Experiment gives ScN (Fm-3m) a volume of 11.39 Å³/atom (diffraction). When scandium nitride (P4₂/mnm) is calculated with GAM, the volume is 15.3 Å³/atom. When Pd₄Ag₂ZnHg (Pmma) (m/n superlattice, m = 2, n = 2) is calculated with MACE-MPA-0 (machine-learned potential), the volume is 16.6 Å³/atom. We ran r2SCAN on Ba₂Zn (I4/mmm) and found that its volume is 43.7 Å³/atom. When IrSnS (P2₁/c) is calculated with PBEsol, the volume is 18.5 Å³/atom. We ran r2SCAN on Ti₂Fe₄AlGa (P4/mmm) (m/n superlattice, m = 1, n = 1) and found that its volume is 12.2 Å³/atom. When Pd₆CuAuIn₂ (C2) (m/n superlattice, m = 1, n = 1) is calculated with PBEsol, the volume is 15.4 Å³/atom. When Ir2Sn2SeS (P-1) (4 + 4 superlattice) is calculated with r2SCAN, the volume is 19.6 Å³/atom. We ran MACE-MPA-0 (machine-learned potential) on Nb5Cr (Cmmm) and found that its volume is 17.1 Å³/atom. Experimentally, ZnSe (F-43m) has a volume of 22.55 Å³/atom (diffraction). We ran HSE06 on zinc-blende ZnSe (F-43m) and found that its volume is 23.2 Å³/atom. When LaYRh₂In₄ (C2/m) (m/n superlattice, m = 2, n = 2) is calculated with PET-OMat-S (machine-learned potential), the volume is 22.9 Å³/atom. When Y₂Ag₂SiGe (P-3m1) (m/n superlattice, m = 2, n = 2) is calculated with HISS, the volume is 21.0 Å³/atom. When zinc-blende cobalt mononitride is calculated with PBEsol, the volume is 9.2 Å³/atom.